Computed values

According to r²SCANh, N substituting for O (2-fold site) in MnSeO4 (Pnma) (3.12% N) (remark: not the ground state) has a calculated maximum bandgap in the neighbourhood of the Fermi energy of 1.444 eV, a calculated energy separation between the highest filled and lowest empty states of 1.444 eV, a net μ_spin per cell of 39 Bohr magnetons and a largest single-site spin moment (m_max) of 4.605 Bohr magnetons.

According to HSE06 hybrid DFT, RbIn5S8 (rubidium indium sulfide) (C2/m, monoclinic) has a calculated maximum bandgap in the neighbourhood of the Fermi energy of 2.335 eV and a calculated energy separation between the highest filled and lowest empty states of 2.335 eV.

According to HSE06 hybrid DFT, Ir substituting for Co (3-fold site) in Rb5Co2O4 (P-1) (1 in 8) (remark: doubtful) has a calculated maximum bandgap in the neighbourhood of the Fermi energy of 1.949 eV.

At the HSE06 hybrid DFT level, a Te_Cl center in BaH2O7Cl2 (C2/c, monoclinic) (1/4 substitution) shows a calculated maximum bandgap in the neighbourhood of the Fermi energy of 4.593 eV, a calculated energy separation between the highest filled and lowest empty states of 1.758 eV, a net μ_spin per cell of 1 Bohr magnetons and a largest single-site spin moment (m_max) of 0.215 Bohr magnetons.

According to HSE06 hybrid DFT, Hf substituting for Y in Y6IrO12 (R-3) (1 in 12) has a calculated maximum bandgap in the neighbourhood of the Fermi energy of 2.244 eV, a calculated energy separation between the highest filled and lowest empty states of 1.335 eV, a net μ_spin per cell of 5 Bohr magnetons and a largest single-site spin moment (m_max) of 1.280 Bohr magnetons.

According to HSE06 hybrid DFT, a Gd_Sr center in antiferrodistortive SrTiO3 (1/8 substitution) has a calculated maximum bandgap in the neighbourhood of the Fermi energy of 3.488 eV and a calculated energy separation between the highest filled and lowest empty states of 0.000 eV. Experimentally, undoped SrTiO3 (perovskite, I4/mcm) has a band gap of 3.26 eV (single crystal, 3 K, optical absorption).

According to HSE06 hybrid DFT, Sn5Ge10Si (P3m1, trigonal) has a calculated maximum bandgap in the neighbourhood of the Fermi energy of 0.378 eV and a calculated energy separation between the highest filled and lowest empty states of 0.378 eV.

At the HSE06 hybrid DFT level, a Ta_Sn center (site 2 of 2) in Ba4Sn3O10 (barium tin oxide) (I4/mmm, tetragonal) (1/6 substitution) shows a calculated maximum bandgap in the neighbourhood of the Fermi energy of 2.766 eV and a calculated energy separation between the highest filled and lowest empty states of 0.000 eV.

At the HSE06 hybrid DFT level, a S_Te center (3-fold site) in BaScAuTe3 (barium scandium gold telluride) (Cmcm, orthorhombic) (1/18 substitution) shows a calculated maximum bandgap in the neighbourhood of the Fermi energy of 1.000 eV and a calculated energy separation between the highest filled and lowest empty states of 1.000 eV.

According to HSE06 hybrid DFT, Mg5ZnO6 (magnesium zinc oxide) (P4/mmm, tetragonal) has a calculated maximum bandgap in the neighbourhood of the Fermi energy of 4.720 eV and a calculated energy separation between the highest filled and lowest empty states of 4.720 eV.

According to HSE06 hybrid DFT, a V_Bi^0 center in Ga2PBi (I-42d, tetragonal) (32 atoms/cell) has a calculated maximum bandgap in the neighbourhood of the Fermi energy of 0.512 eV and a calculated energy separation between the highest filled and lowest empty states of 0.000 eV.

At the HSE06 hybrid DFT level, Sc substituting for Y in gamma-Y2Si2O7 (P21/c) (1 in 8) shows a calculated maximum bandgap in the neighbourhood of the Fermi energy of 6.775 eV and a calculated energy separation between the highest filled and lowest empty states of 6.775 eV.

At the v2-sregTM level, Na3WO3F3 (R3, rhombohedral) shows a calculated maximum bandgap in the neighbourhood of the Fermi energy of 4.603 eV and a calculated energy separation between the highest filled and lowest empty states of 4.603 eV.

At the HISS level, a V_N^0 center (4-fold site) in ZrGeSiN4 (I212121, orthorhombic) (28 atoms/cell) (remark: doubtful) shows a calculated maximum bandgap in the neighbourhood of the Fermi energy of 1.154 eV.

At the HSE06 hybrid DFT level, Ga substituting for Cd (next to 4 S) in CdZn3S3Se (P3m1) (1 in 8) shows a calculated maximum bandgap in the neighbourhood of the Fermi energy of 1.089 eV and a calculated energy separation between the highest filled and lowest empty states of 0.000 eV.

At the HSE06 hybrid DFT level, a S_O center (6-fold site) in hexagonal La2O3 (1/18 substitution) shows a calculated maximum bandgap in the neighbourhood of the Fermi energy of 5.008 eV and a calculated energy separation between the highest filled and lowest empty states of 5.008 eV. In experiments on undoped La2O3 (P-3m1), the band gap is 5.4 eV.

According to DD-RSH-CAM, a neutral Na interstitial in NaAgCl6 (P-1) (32-atom cell) (remark: doubtful) has a calculated maximum bandgap in the neighbourhood of the Fermi energy of 1.238 eV.

At the r2SCAN meta-GGA level, a neutral S vacancy in NiSO4 (Cmcm) (48-atom cell) (remark: not the ground state; doubtful) shows a calculated maximum bandgap in the neighbourhood of the Fermi energy of 1.416 eV and a calculated energy separation between the highest filled and lowest empty states of 1.416 eV.

At the r²SCAN+D3(BJ) level, an Al_Ga^0 center in GaAl5As5Sb (P3m1, trigonal) (48 atoms/cell) shows a calculated maximum bandgap in the neighbourhood of the Fermi energy of 0.761 eV and a calculated energy separation between the highest filled and lowest empty states of 0.761 eV.

According to vdW-DF, a v_V^0 center in CsVN2 (cesium vanadium nitride) (Fd-3m, cubic) (32 atoms/cell) has a calculated maximum bandgap in the neighbourhood of the Fermi energy of 1.202 eV and a calculated energy separation between the highest filled and lowest empty states of 0.000 eV.

According to r2SCAN meta-GGA, Cs2AgCl3 (cesium silver chloride) (Pnma, orthorhombic) has a calculated maximum bandgap in the neighbourhood of the Fermi energy of 3.560 eV and a calculated energy separation between the highest filled and lowest empty states of 3.560 eV.

At the TASK level, ScAgTe2 (scandium silver telluride) (R3m, rhombohedral) shows a calculated maximum bandgap in the neighbourhood of the Fermi energy of 0.953 eV and a calculated energy separation between the highest filled and lowest empty states of 0.953 eV.

According to r²SCAN+rVV10, a Ba_La center in SrLa2S2F4 (I4/mmm, tetragonal) (1/10 substitution) has a calculated maximum bandgap in the neighbourhood of the Fermi energy of 2.296 eV and a calculated energy separation between the highest filled and lowest empty states of 0.000 eV.

At the r²SCAN+D4 level, a Zn_In center in Rb2NaInI4 (rubidium sodium indium iodide) (P2/m, monoclinic) (1/4 substitution) shows a calculated maximum bandgap in the neighbourhood of the Fermi energy of 1.354 eV and a calculated energy separation between the highest filled and lowest empty states of 0.736 eV.

At the GGA-PBEsol level, a Sn_Sb center in Sr2SbBr (R-3m, rhombohedral) (1/7 substitution) shows a calculated maximum bandgap in the neighbourhood of the Fermi energy of 0.504 eV and a calculated energy separation between the highest filled and lowest empty states of 0.000 eV.

According to HSE06 hybrid DFT, a V_Te^0 center (6-fold site) in a sheet of Te2Se (48 atoms/cell) (remark: doubtful: the cells may differ in a second way, such as a distortion that only some of them made, so their differences needn't come from the stated change) has a calculated maximum bandgap in the neighbourhood of the Fermi energy of 1.313 eV and a calculated energy separation between the highest filled and lowest empty states of 1.313 eV.

According to HSE06 hybrid DFT, CsPbBiCl6 (P312) has a calculated maximum bandgap in the neighbourhood of the Fermi energy of 4.453 eV and a calculated energy separation between the highest filled and lowest empty states of 4.453 eV.

At the r2SCAN meta-GGA level, a V_Cu^0 center in KThCuS3 (potassium thorium copper sulfide) (Cmcm, orthorhombic) (36 atoms/cell) shows a calculated maximum bandgap in the neighbourhood of the Fermi energy of 2.327 eV and a calculated energy separation between the highest filled and lowest empty states of 0.000 eV. In the lab, undoped KThCuS3 (Cmcm) shows an optical gap of 2.95 eV (at an unstated temperature, by optical spectroscopy).

According to r2SCAN meta-GGA, a Sr_Sb^0 center in BaSrAgSb (barium strontium silver antimonide) (F-43m, cubic) (32 atoms/cell) has a calculated maximum bandgap in the neighbourhood of the Fermi energy of 0.224 eV and a calculated energy separation between the highest filled and lowest empty states of 0.000 eV.

According to HSE06 hybrid DFT, RaGa2SiSe6 (P1) has a calculated maximum bandgap in the neighbourhood of the Fermi energy of 3.189 eV and a calculated energy separation between the highest filled and lowest empty states of 3.189 eV.

At the GAM level, a V_Se^0 center (3-fold site) in a sheet of Mg2Al2S2Se3 (36 atoms/cell) shows a calculated maximum bandgap in the neighbourhood of the Fermi energy of 0.371 eV and a calculated energy separation between the highest filled and lowest empty states of 0.371 eV.

At the HSE06 hybrid DFT level, a B_As^0 center in B8N3P4As (Pmm2, orthorhombic) (64 atoms/cell) shows a calculated maximum bandgap in the neighbourhood of the Fermi energy of 0.641 eV and a calculated energy separation between the highest filled and lowest empty states of 0.641 eV.